DFT results

Experiment gives TiAl2 (Cmmm) a volume of 16.09 Å³/atom (diffraction).
Task: estimate the HSEsol+SOC result for TiAl2 (space group No. 194).
Answer: average volume per atom 15.5 Å3/atom

Q: What does ωB97X give for ScZrTaO6 (space group No. 102)?
A: The computed band-gap energy is 10.26 eV.

Task: estimate the RS-DDH result for MgZnSe2 (space group No. 160) (ε_biax = -1.2% in the (0001) plane).
Answer: computed Eg (direct) 2.933 eV

Task: estimate the hybrid DFT (HSE06) result for VMnCd (space group No. 107).
Answer: computed band-gap energy 0.00 eV